Calculated properties

Ag2ZnSiO4 (space group Pc) was studied in GGA-PBEsol, where its volume equals 12.8 Å³/atom. In experiments on it, the volume is 12.98 Å³/atom (diffraction).
Within LDA, SnIn₃Cu₈ (space group R3m, rhombohedral) is found to have a volume of 14.0 Å³/atom.
Within r2SCAN+rVV10, Kr (space group Im-3m, cubic) (at 1.5 GPa) is found to have a volume of 36.9 Å³/atom.
Cu₄Si (space group I4/m, tetragonal) (-1% uniaxial strain along [110]) was studied in r2SCAN+D3(BJ)-ATM, where its volume equals 11.4 Å³/atom.
Within GGA-PBEsol, PbHg₃S₂Se₂ (space group Cmm2, orthorhombic) is found to have a volume of 28.4 Å³/atom.
Within GGA-PBEsol, Ni₃Cr (space group Pmmm, orthorhombic) (+1.5% biaxial strain in the (001) plane) is found to have a volume of 10.7 Å³/atom.
Within GGA-PBEsol, Fe₄ReV (space group F-43m, cubic) (-1% biaxial strain in the (001) plane) is found to have a volume of 11.2 Å³/atom.
Within r2SCAN+D3(BJ), O1-NiO₂ (space group P-3m1, trigonal) is found to have a volume of 9.7 Å³/atom.
Within r²SCAN, L10 PtFe (space group P4/mmm) (remark: not the ground state) is found to have a volume of 13.9 Å³/atom. Measurements on it find a volume of 13.80 Å³/atom (diffraction).
Al₃AgPtCo (space group I4/mmm, tetragonal) was studied in GGA-PBEsol, where its volume equals 13.9 Å³/atom.
PbSe (space group P6₃mc, hexagonal) was studied in LDA, where its volume equals 29.3 Å³/atom. As measured, PbSe (Fm-3m) has a volume of 28.71 Å³/atom (diffraction).
Within PET-OMat-S (machine-learned potential), Ni₂FeV (space group P4/mmm, tetragonal) (+1% biaxial strain in the (001) plane) is found to have a volume of 11.4 Å³/atom.